Simulation summary

Within DFT-HSE06, Bi1 Ca1 O4 Sb1 in Cm is found to have a calculated VBM–CBM gap of 2.94 eV.
Within DFT-r2SCAN, the (11$\bar{2}$0) Cd1 Ga4 S1 Sb4 surface in R3m (thickness t = 4.3 Å) is found to have a calculated VBM–CBM gap of 1.44 eV.
Within PBEsol+DMFT, a neutral As vacancy defect in As1 Ca1 Mn2 N1 in Cmcm (supercell size: 30 atoms) is found to have a maximum PM-phase persistent d-shell moment of 4.443 Bohr magnetons and a largest instantaneous d-electron local moment of 4.509 Bohr magnetons.
A thin film exposing the (10$\bar{1}$0) face of Ge2 La1 Mg1 Pd2 (film thickness ~8 Å, plane indexed on the ordered lattice) was studied in HISS+SOC, where its DOS near E$_F$ (about ±0.2 eV) equals 0.371 states/eV per atom.
Within DFT-r2SCAN, the (010) surface of Zr6FeCo5 in Cmmm (20.0 Å film) is found to have an electron work function of 3.96 eV.
Sr2Ni5PdSn in Cm was studied in DFT-r2SCAN, where its V/N equals 17.5 Å³/atom.
the (1 1 0) Al2 Ni1 Ru2 surface in I4mm (thickness t = 4.2 Å) was studied in DFT-PBEsol, where its electron work function equals 4.80 eV.
Within DFT-r2SCAN, a neutral C vacancy defect in C2 F1 Sc4 in R$\bar{3}$m (relative to the pure elements, supercell of 28 atoms) is found to have a formation enthalpy of 2.67 eV.
Within PBEsol0, Al2 Ga1 In3 Sb6 in Pmm2 is found to have a calculated largest energy gap near the Fermi level of 1.533 eV and a calculated ε(lowest unoccupied) − ε(highest occupied) of 1.533 eV.
Zn incorporated on the Cu sublattice in rhombohedral ScCuO$_2$ (site fraction 1/7) was studied in DFT-r2SCAN, where its calculated largest energy gap near the Fermi level equals 1.508 eV and its calculated ε(lowest unoccupied) − ε(highest occupied) equals 0.000 eV. When undoped ScCuO2 (3-layer polytype, R-3m) is measured, the optical gap is 3.88 eV (powder, UV-vis absorption spectra).
Ta6W5Mo in Immm was studied in DFT-r2SCAN (remark: without LO-TO splitting), where its top zone-centre optical mode equals 224 1/cm.
Within PBEsol+DMFT, Ge4 Nb2 Sb4 Ta1 V1 in I4mm is found to have a calculated VBM–CBM gap of 0.00 eV.
A neutral Zn vacancy defect (site 5 of 6) in Cd1 Te7 Zn6 in R3m (relative to the pure elements, supercell of 42 atoms) was studied in DFT-HSE06 (remark: doubtful: it includes the strain energy of another functional's geometry), where its formation enthalpy equals 3.18 eV.
Within DD-RSH-CAM, S incorporated on the Se sublattice (site 2 of 3) in Cd1 Se3 Te3 Zn5 in Cm (site fraction 1/9) is found to have a calculated largest energy gap near the Fermi level of 2.347 eV and a calculated ε(lowest unoccupied) − ε(highest occupied) of 2.347 eV.
Within v2-sregTM, the (11$\bar{2}$0) Bi1 In1 Te2 surface in R$\bar{3}$m (thickness t = 9.0 Å) is found to have an EA of 3.92 eV.
Cr1 La1 O8 P2 in P$\bar{3}$ was studied in WC, where its highest spin moment of any atom equals 2.745 Bohr magnetons.
In substituting for Al in Ni4AlGe in Pmc21 (1 in 4) was studied in OFR2 (remark: doubtful: it includes the strain energy of another functional's geometry), where its ΔE$_{sub}$ equals 1.57 eV.
Within DFT-PBEsol, the (0 1 0) Cu2 Ge1 Hg1 S3 Se1 surface in Cm (thickness t = 11.7 Å) is found to have a surface energy of 0.54 J/m2.
Within DFT-HSE06, Pd3Ag in Pm-3m is found to have a calculated VBM–CBM gap of 0.00 eV.
Within DFT-PBEsol, a thin film exposing the (100) face of Mo1 Ta4 (~11 Å thick ({210} of the parent cubic lattice)) is found to have a lattice parameter a of 3.220 Å, a lattice parameter b of 7.298 Å, a mean nearest-neighbour (NN) spacing of 2.707 Å and a geometric thickness (center to center of the outermost atoms) of 9.802 Å.
Ag1 Ga1 O8 S1 Se1 in Cm was studied in MS2 (remark: doubtful: it includes the strain energy of another functional's geometry), where its ΔE$_{mix}$ vs. C2/m AgGaSe$_2$O$_8$ and C2/m AgGaS$_2$O$_8$ equals 6.328 meV atom⁻¹.
Y4Cu3AgSe8 in P3m1 was studied in DFT-r2SCAN (remark: doubtful), where its effective mass of electrons equals 0.80 m₀.
WTi2VO8 in Cmmm was studied in MACE-MPA-0 (machine-learned potential) (remark: not the ground state), where its V/N equals 11.1 Å³/atom.
A neutral In-on-Sc antisite in ScInSe2 in R-3m (28-atom cell) was studied in DFT-HSE06, where its calculated largest energy gap near the Fermi level equals 0.323 eV and its calculated ε(lowest unoccupied) − ε(highest occupied) equals 0.323 eV.